{"formula": "LaI₃", "sg": "Cmcm, #63", "xc": "rVV10", "formation energy [eV atom⁻¹]": -1.95, "measured": "formation enthalpy -1.81 eV/atom (orthorhombic)"}
{"formula": "PtCdAgZn", "sg": "P4mm", "xc": "GGA-PBEsol", "formation energy [eV atom⁻¹]": -0.15}
{"formula": "VCsAs₂", "sg": "Fd3̄m, #227", "xc": "DFT-LDA", "formation energy [eV atom⁻¹]": -0.22}
{"formula": "RuZrN", "sg": "P4/nmm, #129", "xc": "r²SCAN", "formation energy [eV atom⁻¹]": -1.13}
{"formula": "Na2GeBr4", "sg": "Cmmm", "xc": "revTPSS", "formation energy [eV atom⁻¹]": -1.26}
{"formula": "CaZn3S4", "sg": "Amm2", "xc": "DFT-LDA", "remark": "doubtful: it includes the strain energy of another functional's geometry", "formation energy [eV atom⁻¹]": -1.06}
{"formula": "CrF₃", "sg": "R3̄c, #167", "xc": "GGA-PBEsol", "formation energy [eV atom⁻¹]": -2.61, "measured": "formation enthalpy -1159 kJ/mol (hexagonal, 298 K)"}
{"formula": "spinel Mg₂GeO₄", "xc": "r²SCAN", "formation energy [eV atom⁻¹]": -2.62}
{"formula": "AgCdScSe3", "sg": "Cm", "xc": "PET-OMat-S (machine-learned potential)", "formation energy [eV atom⁻¹]": -0.85}
{"formula": "GaZnHf₂", "sg": "Fm3̄m, #225", "xc": "DFT-LDA", "formation energy [eV atom⁻¹]": -0.29}
{"formula": "Zr₃Ag", "sg": "P6̄m2, #187", "xc": "HSE", "formation energy [eV atom⁻¹]": 0.10}
{"formula": "HfLaAs₂", "sg": "R3̄m, #166", "xc": "r²SCAN", "formation energy [eV atom⁻¹]": -1.48}
{"formula": "Au₄Mg₃Ca", "sg": "P4/mmm, #123", "xc": "BEEF-vdW", "formation energy [eV atom⁻¹]": -0.61}
{"formula": "Nb₃Ta₂HfN₆", "sg": "P6̄m2, #187", "xc": "r²SCAN", "formation energy [eV atom⁻¹]": -1.37}
{"formula": "Pt₃PdHf₄Ge₄", "sg": "P4̄3m, #215", "xc": "GGA-PBEsol", "formation energy [eV atom⁻¹]": -0.93}
{"formula": "ScGaN2", "sg": "Pmc21", "xc": "rev-vdW-DF2", "formation energy [eV atom⁻¹]": -1.16}
{"formula": "CoCuPt8", "sg": "Cmmm", "xc": "GGA-PBEsol", "formation energy [eV atom⁻¹]": -0.02}
{"formula": "AgPtRhNb", "sg": "I4̄m2, #119", "xc": "rMS-RPBEl", "formation energy [eV atom⁻¹]": -0.38}
{"formula": "InPS₃", "sg": "Immm, #71", "xc": "DFT-LDA", "formation energy [eV atom⁻¹]": -0.33}
{"formula": "MnGe₄", "sg": "Im3̄m, #229", "xc": "HSE", "remark": "doubtful", "formation energy [eV atom⁻¹]": 0.30}
{"formula": "Si₂SeS₂", "sg": "Cc, #9", "xc": "N12", "formation energy [eV atom⁻¹]": -0.27}
{"formula": "Al₄Cu₃Rh", "sg": "P4/mmm, #123", "xc": "r²SCAN", "formation energy [eV atom⁻¹]": -0.45}
{"formula": "Zr₃YN₄", "sg": "Pm3̄m, #221", "xc": "MACE-MPA-0 (machine-learned potential)", "formation energy [eV atom⁻¹]": -1.73}
{"formula": "PtFe", "sg": "Amm2, #38", "xc": "r²SCAN+rVV10", "remark": "doubtful: it includes the strain energy of another functional's geometry", "formation energy [eV atom⁻¹]": -0.23, "measured": "PtFe (P4/mmm): formation enthalpy -46 kJ/mol (high-temperature direct synthesis calorimetry)"}